First-principles data

## GeSnS2 (Amm2)
LDA results
volume: 20.6 Å³/atom

## Ta2MnFeRu4 (I4/mmm)
GAM results
volume: 14.9 Å³/atom

## γ-CuTi-type TiAg
SCAN results
volume: 17.0 Å³/atom
experiment: TiAg (P4/mmm): volume 17.17 Å³/atom (diffraction)

## PdNi2InSb (P3m1)
HISS results
volume: 16.1 Å³/atom

## Mg-Pt-Pd-Sn compound MgPtPdSn (F-43m)
r2SCAN results
volume: 16.7 Å³/atom

## calcium indium gallium telluride (Ca2In3GaTe8) (Pm), +3.6% biaxial strain in the (010) plane
PBEsol results
volume: 34.0 Å³/atom

## Lu-Zr compound Lu3Zr (Pm-3m)
SOGGA results
volume: 25.5 Å³/atom

## Ag-La compound AgLa (Pm-3m)
HSE06 results
volume: 28.2 Å³/atom
experiment: volume 26.58 Å³/atom (diffraction)

## Sr3La4O9 (R3)
r2SCAN results
volume: 18.6 Å³/atom

## Ga3AlN2As2 (R3m)
PBEsol results
volume: 16.6 Å³/atom

## ScInGaAl3P6 (P3)
HSE06 results
volume: 22.2 Å³/atom

## NaBiSeTe (R3m)
mBEEF results
volume: 29.5 Å³/atom

## lithium tin oxide (Li2SnO3) (Cmc2_1)
PET-MAD-S 1.6 (machine-learned potential) results
volume: 11.9 Å³/atom

## strontium lead fluoride (SrPb2F6) (Immm)
r²SCAN+rVV10 results
volume: 16.7 Å³/atom

## La-Cu-In compound LaCu4In (F-43m)
vdW-DF3-opt1 results
volume: 16.3 Å³/atom

## Y2Ru3Cu (R-3m)
LDA results
volume: 16.4 Å³/atom

## Sr2Lu2Cu2Se3S3 (Cm), +3% uniaxial strain along [010]
r2SCAN results
volume: 22.8 Å³/atom

## Li2Ba2ZrS5 (C2/m)
PBEsol results
volume: 22.5 Å³/atom

## BeCd3S2Se2 (R3m), -0.5% biaxial strain in the (10-10) plane
BEEF-vdW results
volume: 25.1 Å³/atom

## Al3NAs2 (I-4m2), at 12 GPa
WC results
volume: 15.9 Å³/atom

## Fr2Ga2Sb2O (C2/m)
AM05 results
volume: 31.6 Å³/atom

## HfZrNbTe6 (P3m1)
BEEF-vdW results
volume: 30.6 Å³/atom

## Hf2TiSSe5 (Cm), at 6 GPa
SCAN+rVV10 results
volume: 21.0 Å³/atom

## Au-Li-Zn compound Au3LiZn2 (P4/mmm)
r2SCAN results
volume: 15.3 Å³/atom

## cesium sodium rhodium chloride (CsNa2RhCl6) (R-3), at 6 GPa
r2SCAN results
volume: 23.4 Å³/atom

## zinc selenide (ZnSe) (R3m), -2% biaxial strain in the (0001) plane
HSE06 results
volume: 22.5 Å³/atom
experiment: unstrained ZnSe (F-43m): volume 22.76 Å³/atom (diffraction)

## tungsten hydride (WH) (P6_3/mmc)
PBEsol results
volume: 8.7 Å³/atom

## rock-salt BaTe
PBEsol results
volume: 41.8 Å³/atom
experiment: volume 42.62 Å³/atom (diffraction)

## BaCaMgTe3 (Cmcm), +3% biaxial strain in the (100) plane
PET-OMat-S (machine-learned potential) results
volume: 37.0 Å³/atom

## Y2ZnIn (P4/mmm), -2.4% uniaxial strain along [001]
PBEsol results
volume: 23.5 Å³/atom

## Ti-Ru-Al compound TiRuAl2 (F-43m), at 12 GPa
MS2 results
volume: 13.5 Å³/atom

## zirconium gold indium nitride (Zr4AuInN2) (P-6m2)
MS-B86bl results
volume: 17.0 Å³/atom